DFT results

With optB88-vdW, we obtain for PtAu3 (space group #187) a volume of 17.4 Å³/atom.

With GGA-PBEsol, we obtain for HfZr3Sn2N2 (space group #156) a volume of 16.7 Å³/atom.

Calculations on CaAl2Ge2O8 (space group #147) with r2SCAN+D3(BJ)-ATM yield a volume of 13.6 Å³/atom.

With GFN1-xTB (tight binding), we obtain for β-silver cadmium iodide (space group #121) a volume of 37.9 Å³/atom.

With r2SCANh+SOC, we obtain for Sr4Ta2O9 (space group #176) a volume of 15.6 Å³/atom.

With AM05, we obtain for ScZr3Ge2 (space group #115) a volume of 19.4 Å³/atom.

Calculations on V4ZnInN2 (space group #187) with LDA yield a volume of 11.8 Å³/atom.

Experimentally, Cu3As (P-3c1) has a volume of 13.48 Å³/atom (diffraction). Calculations on tricopper arsenide (Cu3As) (space group #221) with r²SCAN yield a volume of 23.2 Å³/atom.

Calculations on MoMn2Al (space group #225) with r²SCAN (remark: doubtful) yield a volume of 14.5 Å³/atom.

Calculations on antiperovskite Mg3NAs with PET-MAD-S 1.6 (machine-learned potential) yield a volume of 14.8 Å³/atom.

Calculations on TaPdS2 (space group P-6m2) with PET-OMat-S (machine-learned potential) yield a volume of 18.2 Å³/atom.

Calculations on LaZr3 (space group #187) with HISS+SOC yield a volume of 26.5 Å³/atom.

When CsGdS2 (P63/mmc) is measured, the volume is 29.35 Å³/atom (293 K, diffraction). With MS-B86bl, we obtain for CsGdS2 (space group P63/mmc) a volume of 30.6 Å³/atom.

Experiment gives TiSe2 (P-3m1) a volume of 21.60 Å³/atom (diffraction). Calculations on titanium diselenide (TiSe2) (space group #14) with MS0 yield a volume of 21.1 Å³/atom.

With r²SCAN, we obtain for PdAg (space group #12) a volume of 16.0 Å³/atom.

With PET-OMat-S (machine-learned potential), we obtain for CaYC4 (space group #65) a volume of 14.7 Å³/atom.

As measured, CuTe (Pmmn) has a volume of 21.37 Å³/atom (diffraction). With rVV10, we obtain for vulcanite copper monotelluride (space group #59) a volume of 23.7 Å³/atom.

With BEEF-vdW, we obtain for BaPt3 (space group #166) (-1.5% [11-20] uniaxial strain) a volume of 25.1 Å³/atom.

With GGA-PBEsol, we obtain for V2ZrTiN4 (space group Cmmm) (remark: not the ground state; doubtful) a volume of 9.6 Å³/atom.

Calculations on Mg2ScPd3 (space group P4/mmm) with AM05 yield a volume of 16.3 Å³/atom.

Calculations on Cs2SrCdCl6 (space group #225) with r²SCAN yield a volume of 32.5 Å³/atom.

With PET-OMat-S (machine-learned potential), we obtain for SrCuBi (space group #109) a volume of 28.6 Å³/atom.

Calculations on Mg4CdZnO6 (space group Pm) with r²SCAN yield a volume of 15.3 Å³/atom.

With optB88-vdW, we obtain for TiIrAl3 (space group #156) a volume of 17.1 Å³/atom.